DFT results

According to HSE06, a two-dimensional crystal of MnSeTe (two layers, parallel, Se over Te) has a net magnetic moment μ of 1.05 μB per atom. At the PBEsol level, monoclinic Pb₃SnSeSTe₂ [#8] (1 + 1 superlattice) shows an E_f of -0.41 eV atom⁻¹. According to HSE06, tetragonal SrMgSb [#139] has a computed energy band gap of 0.00 eV. According to PBEsol+D3(BJ), B1 ZnO has a bulk modulus B_0 of 200 GPa. Experimentally, it has a bulk modulus of 202.5 GPa (powder, 300 K, high-pressure X-ray diffraction). At the HSE06 level, C15 NbCo₂ shows an electronic DOS in a window of about ±0.4 eV centered on the Fermi energy of 0.842 states/eV per atom. At the LDA level, HfGa2 [P6/mmm] shows an electronic DOS in a window of about ±0.4 eV centered on the Fermi energy of 0.215 states/eV per atom. According to rSCAN, tetragonal LaAlY₂Ag₄ [#123] (1 + 1 superlattice) (remark: doubtful: it includes the strain energy of another functional's geometry) has an E_f of -0.21 eV atom⁻¹. At the r2SCAN level, 2H Cu₃Al martensite shows a unit cell dimension a of 4.189 Å, a b-axis length of 5.131 Å, a unit cell dimension c of 4.483 Å, a crystal density of 7.500 g cm⁻³, a ⟨d_NN⟩ of 2.560 Å and a mean Cu–neighbor distance (12 nearest neighbors) of 2.573 Å. According to r2SCAN+rVV10, rhombohedral PtSe₂ [#166] has a computed energy band gap of 0.47 eV. In the lab, PtSe2 (1T, P-3m1) shows a band gap of 0.62 eV (film, bilayer, scanning tunneling spectroscopy). According to HSE06+D3, monoclinic AgPO₂ [#6] has a computed energy band gap of 2.18 eV. At the PBEsol level, rhombohedral CsErS₂ [#166] shows a largest local spin magnetic moment μ_spin of 2.751 μ_B. At the vdW-DF-cx level, 1T-VSeS [#156] (1 + 1 superlattice) shows an electronic DOS in a window of about ±0.4 eV centered on the Fermi energy of 0.671 states/eV per atom.